Relaxed structures from a DFT study of Gd on Zr's site in HfZrO4 (Cmmm)

They can include metastable forms and reference structures, such as a clean host or a free molecule. Learned potentials proposed many of the starting structures, and made any amorphous part.

A periodic cell (GdHf12O48Zr11, charge +1), relaxed in r2SCAN with forces of up to 0.18 eV/Å left:
72
Lattice="6.855 -6.8707 0 -6.855 -6.8707 0 0 0 -9.7154" pbc="T T T"
Hf -3.397 -10.323 -9.707
O 1.377 -10.251 -9.684
Hf 3.468 -10.243 -9.711
Hf -0.061 -6.881 -9.702
O 4.681 -6.822 -9.714
O 1.359 -3.463 -9.71
O -1.308 -3.37 -9.685
Hf 6.609 -7.089 -9.605
O 0.007 -12.489 -8.121
Zr 0.021 -10.365 -8.087
O -3.455 -9.059 -8.11
O 3.449 -8.916 -8.088
O -0.039 -8.231 -8.104
Gd -3.47 -6.829 -8.079
Zr 3.291 -6.843 -8.056
O -0.019 -5.596 -8.08
O 3.426 -4.773 -8.084
O -3.44 -4.625 -8.108
Zr 0.042 -3.52 -8.072
O 0.095 -1.366 -8.029
O -1.327 -10.356 -6.476
Hf -3.413 -10.298 -6.472
Hf 3.439 -10.26 -6.478
Hf -0.027 -6.955 -6.461
O 4.754 -6.849 -6.505
O -1.328 -3.438 -6.485
Hf -0.022 -13.702 -6.439
O 1.341 -10.322 -6.449
O -2.069 -6.87 -6.436
O 2.059 -6.874 -6.409
O 1.362 -3.471 -6.448
O -4.855 -6.847 -6.338
Zr -3.44 -6.844 -4.888
O -0.002 -5.576 -4.87
O -3.401 -4.725 -4.86
Zr -0.005 -3.492 -4.858
O -0.051 -1.355 -4.854
O -0.05 -12.455 -4.787
Zr -0.014 -10.347 -4.829
O -3.366 -8.977 -4.849
O 3.469 -8.939 -4.842
O -0.031 -8.231 -4.822
Zr 3.507 -6.836 -4.843
O 3.447 -4.742 -4.823
O -4.78 -6.907 -3.283
Hf 0.036 -6.852 -3.264
O 2.082 -6.856 -3.276
O -2.056 -6.839 -3.269
Hf 0.021 -0.153 -3.276
Hf -3.414 -10.274 -3.225
O 1.365 -10.327 -3.24
O 4.809 -6.811 -3.161
Hf -3.394 -3.404 -3.246
O -1.322 -3.445 -3.232
O 1.355 -3.409 -3.24
O -1.312 -10.381 -3.143
Zr -3.344 -6.815 -1.748
Zr 0.092 -10.193 -1.593
O -3.458 -8.936 -1.579
O 3.412 -8.936 -1.638
O 0.035 -8.189 -1.631
Zr 3.336 -6.84 -1.627
O 0 -5.564 -1.621
O -3.346 -4.706 -1.623
O 3.389 -4.746 -1.632
Zr 0.027 -3.48 -1.613
O -0.083 -1.359 -1.6
O 0.483 -12.536 -1.398
O -5.252 -6.34 -0.636
O -2.102 -6.873 -0.132
O -1.305 -10.382 -0.035
O 2.019 -6.864 0.001

A periodic cell (GdHf12O48Zr11, charge +1), relaxed in r2SCAN with forces of up to 0.33 eV/Å left:
72
Lattice="6.855 -6.8707 0 -6.855 -6.8707 0 0 0 -9.7154" pbc="T T T"
Hf 3.405 -10.164 -9.694
O 1.296 -3.548 -9.676
Hf 3.371 -3.501 -9.611
O 0.132 -12.45 -8.19
O -3.487 -4.644 -8.16
Zr -0.019 -10.312 -8.108
O -3.438 -9.064 -8.061
O -0.007 -8.192 -8.109
Gd -3.261 -6.858 -8.109
Zr 3.415 -6.873 -8.071
O -0.033 -5.569 -8.09
O 3.408 -4.774 -8.065
Zr -0.047 -3.463 -8.083
O 0.011 -1.338 -8.097
O 3.43 -8.934 -8.049
Hf -3.461 -10.27 -6.495
O -1.363 -10.337 -6.489
O 1.316 -10.308 -6.482
Hf -6.798 -6.861 -6.495
Hf 0.042 -6.873 -6.461
O 2.129 -6.866 -6.457
O 4.815 -6.831 -6.51
Hf -3.464 -3.49 -6.488
O -1.381 -3.462 -6.461
O 1.318 -3.443 -6.471
O -4.776 -6.872 -6.408
O -1.992 -6.887 -6.328
O 0.003 -12.41 -4.858
Zr -0.025 -10.305 -4.864
O 3.435 -8.983 -4.876
O 0.077 -8.211 -4.859
Zr -3.443 -6.882 -4.886
Zr 3.531 -6.936 -4.881
O 3.426 -4.805 -4.896
Zr -0.036 -3.435 -4.853
O -0.016 -1.315 -4.861
O -3.44 -9.018 -4.832
O 0.06 -5.542 -4.848
O -3.443 -4.75 -4.831
Hf 3.394 -3.597 -3.397
Hf 3.402 -10.246 -3.26
O -2.007 -6.92 -3.285
Hf 0.093 -6.885 -3.26
O 2.151 -6.828 -3.271
O -1.403 -10.258 -3.21
O 1.326 -10.313 -3.247
Hf -6.788 -6.863 -3.248
O -4.724 -6.855 -3.222
O 4.815 -6.789 -3.231
O -1.371 -3.468 -3.226
O 1.357 -3.399 -3.237
O 3.424 -8.897 -1.658
Zr -3.235 -6.62 -1.745
O 0.057 -5.549 -1.666
O -0.058 -1.347 -1.669
O 0.077 -12.438 -1.577
Zr -0.005 -10.31 -1.618
O 0.078 -8.201 -1.638
Zr 3.442 -6.817 -1.649
O -3.491 -4.65 -1.588
O 3.42 -4.635 -1.626
Zr -0.001 -3.459 -1.614
O -3.979 -8.526 -0.989
O -4.689 -7.386 -0.288
O -1.956 -6.786 -0.192
O -1.397 -10.282 -0.025
O 1.325 -10.226 -0.003
Hf 6.765 -6.957 -0.034
Hf 0.058 -6.877 -0.022
O 4.782 -6.861 -0.008
O 2.131 -6.815 -0.013
O -1.373 -3.391 -0.013

A periodic cell (GdHf24O96Zr23, charge +1), relaxed in r2SCAN with forces of up to 0.11 eV/Å left:
144
Lattice="-13.71 0 0 -6.855 -6.8707 9.7154 -6.855 6.8707 9.7154" pbc="T T T"
Gd -10.338 0.04 1.668
Zr -3.561 0.01 1.654
O -15.83 0.002 3.208
Hf -6.907 -0.039 3.241
Hf -13.736 0.015 3.311
O -8.943 0.001 3.324
O -4.818 0.003 3.274
O -11.712 0.012 3.421
O -3.418 -2.093 4.84
Zr -6.865 3.38 4.847
O -10.244 -2.124 4.882
O -6.877 -1.352 4.883
O -13.76 -1.332 4.887
Zr -17.124 0.019 4.87
Zr -10.298 0.008 4.899
O -13.773 1.326 4.895
O -6.859 1.304 4.858
O -17.144 2.131 4.872
O -10.275 2.131 4.859
Zr -13.728 3.431 4.868
Hf -17.107 -3.399 6.465
O -15.036 -3.43 6.481
O -12.344 -3.441 6.471
Hf -10.261 -3.446 6.483
O -5.49 -3.449 6.476
O -15.801 0.006 6.487
Hf -13.721 -0.009 6.505
O -11.644 0.002 6.516
O -8.928 0.002 6.516
Hf -6.856 0.011 6.46
O -4.783 0.009 6.472
O -12.371 3.426 6.474
Hf -10.287 3.432 6.473
O -8.202 3.419 6.471
Hf -17.151 3.476 6.48
O -15.072 3.469 6.491
O -5.526 3.461 6.477
O -8.155 -3.552 6.554
O -13.71 -5.551 8.078
O -10.316 -4.77 8.105
O -17.067 -4.709 8.068
Zr -13.679 -3.44 8.095
Zr -6.769 -3.323 8.118
O -17.15 -2.075 8.073
O -10.252 -2.121 8.102
O -13.712 -1.33 8.106
O -6.829 -1.323 8.099
Zr -17.144 0.03 8.096
Zr -10.284 0 8.104
O -13.723 1.325 8.106
O -6.86 1.307 8.107
O -17.146 2.136 8.072
O -10.271 2.119 8.107
Zr -13.711 3.438 8.098
Zr -6.869 3.396 8.098
O -17.202 4.812 8.122
O -10.291 4.769 8.095
O -6.94 5.521 8.105
O -13.714 5.552 8.075
O -6.362 -5.667 8.301
O -18.955 -6.333 9.067
O -9.028 -6.839 9.721
O -8.164 -3.526 9.681
O -19.191 -3.385 9.735
Hf -17.099 -3.381 9.714
O -15.032 -3.419 9.708
O -12.348 -3.447 9.723
Hf -10.264 -3.444 9.714
Hf -20.554 -0.009 9.739
O -18.487 0.012 9.717
O -15.794 0.013 9.709
Hf -13.718 -0.006 9.71
O -11.632 -0.001 9.717
O -8.918 -0.005 9.71
O -19.23 3.415 9.707
Hf -17.136 3.43 9.722
O -15.06 3.442 9.713
O -12.368 3.445 9.721
Hf -10.287 3.441 9.715
O -8.195 3.481 9.748
O -11.692 6.867 9.711
Hf -7.092 6.674 9.825
O -20.549 -5.62 11.321
O -13.763 -5.568 11.337
O -10.302 -4.763 11.337
O -17.16 -4.631 11.322
Zr -20.548 -3.489 11.339
Zr -13.703 -3.446 11.334
O -17.113 -2.064 11.341
O -10.257 -2.118 11.326
O -20.561 -1.356 11.329
O -13.712 -1.328 11.334
Zr -17.138 0.017 11.332
Zr -10.268 -0.001 11.3
O -20.545 1.292 11.343
O -13.716 1.324 11.328
O -17.132 2.102 11.339
O -10.274 2.118 11.329
Zr -13.713 3.432 11.336
O -17.198 4.686 11.324
O -10.306 4.775 11.331
O -13.762 5.545 11.326
Zr -20.536 3.359 11.354
O -20.465 5.509 11.384
O -21.907 -3.467 12.941
O -22.63 -0.001 12.918
O -15.774 0.011 12.95
Hf -13.708 0.011 12.916
O -11.63 0.004 12.914
O -21.903 3.437 12.941
Hf -10.278 3.446 12.947
O -19.226 -3.444 12.969
Hf -17.137 -3.399 12.953
O -15.053 -3.435 12.953
O -12.363 -3.449 12.954
Hf -10.28 -3.434 12.954
Hf -20.543 -0.044 12.966
O -18.466 -0.003 12.978
O -19.212 3.409 12.977
Hf -17.133 3.441 12.955
O -15.049 3.42 12.963
O -12.369 3.425 12.963
O -13.718 -1.352 14.549
Zr -10.289 0.017 14.489
O -17.114 -2.088 14.599
O -10.272 -2.098 14.552
O -20.569 -1.335 14.576
Zr -17.081 0.016 14.569
O -20.565 1.312 14.557
O -13.705 1.28 14.595
O -23.982 2.127 14.562
O -17.113 2.108 14.584
Zr -20.565 3.43 14.579
Zr -13.713 3.396 14.586
Hf -13.681 -0.143 16.121
O -22.631 0.021 16.116
O -11.624 -0.031 16.105
Hf -20.535 0.006 16.177
O -18.479 0.002 16.158
O -15.75 0.06 16.255
Zr -23.9 0.059 17.659
Zr -17.226 0.002 17.798
O -22.695 0.005 19.299
Hf -20.64 0 19.415

A periodic cell (GdHf12O48Zr11, charge +1), relaxed in HSE06 with forces of up to 0.15 eV/Å left:
72
Lattice="6.855 -6.8707 0 -6.855 -6.8707 0 0 0 -9.7154" pbc="T T T"
Hf -3.4 -10.329 -9.711
O 1.364 -10.237 -9.685
Hf 3.467 -10.239 -9.714
Hf -0.058 -6.875 -9.702
O 2.031 -6.864 -9.714
O 4.67 -6.822 -9.713
O 1.345 -3.468 -9.708
O -1.297 -3.376 -9.684
Hf 6.606 -7.08 -9.605
O 0.011 -12.479 -8.111
Zr 0.02 -10.36 -8.087
O -3.452 -9.063 -8.111
O 3.45 -8.907 -8.089
O -0.049 -8.234 -8.104
Gd -3.489 -6.831 -8.096
Zr 3.289 -6.844 -8.054
O -0.028 -5.586 -8.081
O 3.423 -4.784 -8.086
O -3.444 -4.624 -8.108
Zr 0.041 -3.516 -8.069
O 0.105 -1.37 -8.037
O -1.313 -10.357 -6.473
Hf -3.411 -10.305 -6.469
O 1.328 -10.318 -6.452
Hf 3.439 -10.256 -6.476
Hf -0.034 -6.954 -6.459
O 4.741 -6.853 -6.499
O 1.35 -3.476 -6.451
O -1.316 -3.434 -6.482
Hf -0.026 -13.702 -6.433
O -2.083 -6.87 -6.432
O 2.069 -6.873 -6.415
O -4.85 -6.851 -6.33
O -3.375 -8.974 -4.854
Zr -3.442 -6.847 -4.895
O 0.001 -5.566 -4.868
O -3.406 -4.732 -4.864
Zr -0.001 -3.49 -4.859
O -0.05 -12.447 -4.785
Zr -0.009 -10.346 -4.826
O 3.466 -8.931 -4.84
O -0.02 -8.238 -4.823
Zr 3.501 -6.837 -4.843
O 3.448 -4.753 -4.822
O -0.05 -1.361 -4.844
O -4.765 -6.908 -3.287
O 2.095 -6.858 -3.27
O -2.065 -6.845 -3.271
Hf 0.039 -6.85 -3.269
Hf 0.025 -0.151 -3.269
Hf -3.415 -10.269 -3.225
O 1.353 -10.333 -3.231
O 4.798 -6.811 -3.162
O -1.309 -3.451 -3.235
Hf -3.394 -3.41 -3.248
O 1.342 -3.411 -3.239
O -1.3 -10.37 -3.147
Zr -3.336 -6.814 -1.762
Zr 0.09 -10.182 -1.592
O -3.463 -8.93 -1.578
O 3.412 -8.929 -1.641
O 0.034 -8.196 -1.632
Zr 3.338 -6.842 -1.63
O 0.006 -5.557 -1.623
O 3.39 -4.757 -1.636
O -3.342 -4.713 -1.626
Zr 0.026 -3.479 -1.613
O -0.082 -1.368 -1.596
O 0.523 -12.551 -1.379
O -5.251 -6.329 -0.633
O -2.113 -6.871 -0.144
O -1.292 -10.389 -0.034

A periodic cell (GdHf12O48Zr11, charge +1), relaxed in DD-RSH-CAM with forces of up to 0.23 eV/Å left:
72
Lattice="6.855 -6.8707 0 -6.855 -6.8707 0 0 0 -9.7154" pbc="T T T"
O 1.356 -10.238 -9.688
Hf 3.462 -10.24 -9.713
Hf -0.047 -6.867 -9.703
O 2.04 -6.862 -9.712
O 1.336 -3.467 -9.706
Hf 3.45 -3.462 -9.713
O -1.297 -3.386 -9.686
Hf 6.608 -7.072 -9.607
O 0.004 -12.478 -8.107
Zr 0.015 -10.356 -8.088
O -3.449 -9.074 -8.11
O 3.445 -8.911 -8.089
O -0.052 -8.224 -8.103
Gd -3.441 -6.835 -8.08
Zr 3.301 -6.847 -8.055
O -0.035 -5.585 -8.08
O 3.424 -4.786 -8.088
O -3.445 -4.62 -8.108
Zr 0.035 -3.512 -8.067
O 0.089 -1.367 -8.041
O -1.31 -10.352 -6.471
Hf -3.413 -10.312 -6.468
O 1.32 -10.316 -6.456
Hf 3.435 -10.258 -6.474
Hf -0.021 -6.949 -6.454
O 4.74 -6.855 -6.492
O 1.344 -3.476 -6.455
O -1.315 -3.436 -6.478
Hf -0.02 -13.704 -6.434
O -2.07 -6.872 -6.401
O 2.08 -6.872 -6.422
O -4.842 -6.854 -6.335
O -3.385 -8.981 -4.856
Zr -3.45 -6.852 -4.888
O 0.012 -5.565 -4.864
O -3.415 -4.732 -4.863
Zr 0.001 -3.488 -4.86
O -0.045 -12.449 -4.787
Zr -0.008 -10.345 -4.826
O 3.461 -8.935 -4.84
O -0.008 -8.233 -4.822
Zr 3.498 -6.841 -4.843
O 3.449 -4.754 -4.82
O -0.043 -1.359 -4.843
O -4.762 -6.912 -3.286
O 2.099 -6.857 -3.266
O -2.073 -6.843 -3.266
Hf 0.039 -6.846 -3.27
Hf 0.024 -0.153 -3.27
O -1.296 -10.356 -3.153
Hf -3.417 -10.27 -3.225
O 1.346 -10.326 -3.227
O 4.791 -6.821 -3.167
O -1.308 -3.452 -3.239
Hf -3.396 -3.413 -3.249
O 1.336 -3.412 -3.237
Zr -3.338 -6.813 -1.762
Zr 0.087 -10.167 -1.592
O -3.463 -8.934 -1.578
O 3.409 -8.933 -1.641
O 0.038 -8.187 -1.631
Zr 3.34 -6.846 -1.631
O 0.011 -5.556 -1.625
O 3.396 -4.758 -1.636
O -3.35 -4.713 -1.627
Zr 0.021 -3.477 -1.614
O -0.087 -1.367 -1.596
O 0.513 -12.559 -1.388
O -5.265 -6.333 -0.652
O -2.107 -6.868 -0.157
O -1.291 -10.379 -0.034
O 4.668 -6.832 -0.001
